SrTe2 (space group C2/c); DFT-HSE06; theoretical E_g (direct): 0.866 eV
InGa2P3 (space group I-4m2), at a pressure of 8 GPa; CAM-B3LYP; theoretical E_g (direct): 5.276 eV
InAl3P3As (space group Pmm2), on the lattice of GaAl3P3As; HSEsol; theoretical E_g (direct): 2.047 eV
sinoite (Si2N2O); DFT-HSE06; theoretical E_g (direct): 6.644 eV
Mg3In2O6 (space group R3m); DFT-HSE06; theoretical E_g (direct): 3.089 eV
CsRb3Sr2Ca2As4 (space group Fmm2), at 1.5 GPa; r2SCAN0; theoretical E_g (direct): 3.037 eV
AlP (space group P42/mnm); DFT-HSE06; theoretical E_g (direct): 2.596 eV; vs expt.: AlP (zincblende, F-43m): smallest direct gap = 3.62 eV (298 K)
ordered In0.75Ga0.25P (space group Pmm2), same cell size and shape as In3GaAs4; HISS+SOC; theoretical E_g (direct): 1.200 eV; vs expt.: In0.75Ga0.25P (P63mc): band gap = 1.6 eV (nanostructure, 10 K, photoluminescence assigned to band-to-band emission)